Simulation summary

formula, space group, system, theory, remark, result, lab value
monoclinic TaNb₃AsP₃, #8, (001) plane strained biaxially by -3%, GGA-PBEsol, -, "density of states within about 0.2 eV of the Fermi level 0.137 states/eV per atom; energy relative to the unstrained cell 29.98 meV/atom; mean in-plane stress, positive in tension -10.23 GPa", -
orthorhombic MgCd₅Te₆, #21, -, GGA-PBEsol, -, hole mass (harmonic mean over directions) 0.188 m_e, -
rhombohedral Cd₅S₄Se, #160, (0001) plane strained biaxially by +0.5%, GGA-PBEsol, -, "hole mass (harmonic mean over directions) 0.290 m_e; energy relative to the unstrained cell 0.250 meV/atom; mean in-plane stress, positive in tension 0.481 GPa", -
tetragonal Tl₂SCl₄Br₂, #139, -, DD-RSH-CAM, -, calculated band gap 3.19 eV, -
orthorhombic Mn₂CoNi₃, #65, -, SOGGA, -, calculated band gap 0.00 eV, -
Hf4GaO8, F-43m, -1% biaxial strain in the (001) plane, HSE03, -, volume 15.0 Å³ per atom, -
orthorhombic IrCo₅Ag₂, #38, -0.5% uniaxial deformation along [001], r2SCAN meta-GGA, -, magnetic moment 1.35 μB per atom, -
rhombohedral Ti₅Al₂C₃, #166, -, GGA-PBEsol, -, density of states within about 0.2 eV of the Fermi level 0.334 states/eV per atom, -
orthorhombic YCrFeCoC, #47, -, DFT-LDA, -, formation energy -0.03 eV per atom, -
monoclinic Pd₇Sn₃, #12, -, GGA-PBEsol, -, formation energy -0.53 eV per atom, -
Rh5Co, P4/mmm, -2% uniaxial strain along [001], MACE-MPA-0 (machine-learned potential), -, volume 13.7 Å³ per atom, -
Ag2F3, R-3c, started as R-3, AM05, -, density of states within about 0.2 eV of the Fermi level 0.432 states/eV per atom; energy relative to the R-3c structure 0.00 meV/atom, -
triclinic C₄H₄O₂, #2, -, optB88-vdW, doubtful, hole mass (harmonic mean over directions) 3.426 m_e, -
Ti3Rh6In2Sn, Immm, -, r2SCAN meta-GGA, -, volume 15.5 Å³ per atom, -
cubic tungsten(VI) oxide, #221, -, MS0, -, volume 13.8 Å³ per atom, WO3 (P21/c): volume = 13.22 Å³/atom (diffraction)
C18H4Cl4P4S4, P-1, -, HSE06+D3, "doubtful: the cells may differ in a second way, such as a distortion that only some of them made, so their differences needn't come from the stated change", calculated band gap 1.55 eV, -
Y2AlSi, Amm2, -, r2SCAN meta-GGA, -, density 4.121 g/cm³; mean distance to the nearest neighbour 2.792 Å; lattice constant a 3.983 Å; lattice constant b 4.347 Å; lattice constant c 10.84 Å; mean distance from the Al site to its 2 nearest neighbours 2.545 Å, -
tetragonal MgInSnP, #99, -, BLYP, -, volume 28.9 Å³ per atom, -
triclinic C₂H₆N₁₀S₂, #2, under an applied pressure of 4.5 GPa, DFT-LDA, -, calculated smallest direct gap 1.827 eV, -
tetragonal Mg₆LaSc, #123, -, HSE06 hybrid DFT, -, calculated band gap 0.00 eV, -
orthorhombic Rb₄ZrTiAs₄, #23, lattice parameters set to Rb₄ZrTiSb₄ values, GGA-PBEsol, -, elastic Debye temperature 126.5 K, -
rhombohedral HfSeHBr, #160, -, DFT-LDA, -, electron effective mass 0.53 electron masses, -
trigonal FeMgSe, #164, -, PBEsol+DMFT, -, largest lasting moment of a d shell in the paramagnet 2.252 μB; largest instantaneous moment of a d shell 2.561 μB, -
trigonal Si₂Ge₃C, #156, -, MACE-MPA-0 (machine-learned potential), -, elastic constant C44 28.77 GPa; Poisson's ratio (Hill average) 0.339; Vickers hardness (empirical estimate) 4.856 GPa; longitudinal speed of sound in a polycrystal 5.557 km/s; transverse speed of sound in a polycrystal 2.742 km/s; elastic Debye temperature 346.5 K, -
orthorhombic sulphur dioxide, #41, under an applied pressure of 2 GPa, r²SCAN+D3(BJ), -, electron effective mass 1.92 electron masses, -
trigonal Lu₃PBi₂, #164, -, vdW-DF, doubtful: it includes the strain energy of another functional's geometry, formation energy -0.94 eV per atom, -
orthorhombic Pb₂HgSnS₄, #25, -, TASK, -, reflectance at 589 nm 38.96 %; extinction coefficient at 589 nm 0.925; refractive index at 193 nm 1.055; extinction coefficient at 193 nm 1.815, -
Ta2Ag9Ni, P4/mmm, on the lattice of Ta2Pt9Ni, SevenNet-0 (machine-learned potential), -, shear modulus (Hill average) 36.44 GPa; Young's modulus (Hill average) 103.4 GPa; elastic constant C11 238.1 GPa; elastic constant C12 204.6 GPa; elastic constant C13 197.3 GPa; elastic constant C33 234.2 GPa, -
rhombohedral C₄Cl₃CoO₄Ge, #146, -, HSE06+D3(BJ), -, electron effective mass 2.44 electron masses, -
orthorhombic ZrV₂C, #63, -, PET-OMat-S (machine-learned potential), -, bulk modulus 192 GPa, -
trigonal TlNiAlF₆, #149, "+3.6% biaxial strain parallel to (0001), zero out-of-plane strain", PBEsol+DMFT, -, largest lasting moment of a d shell in the paramagnet 1.942 μB; largest instantaneous moment of a d shell 1.956 μB, -
monoclinic Ti₂Al₂C₃, #12, -, WC, doubtful: it includes the strain energy of another functional's geometry, formation energy -0.38 eV per atom, -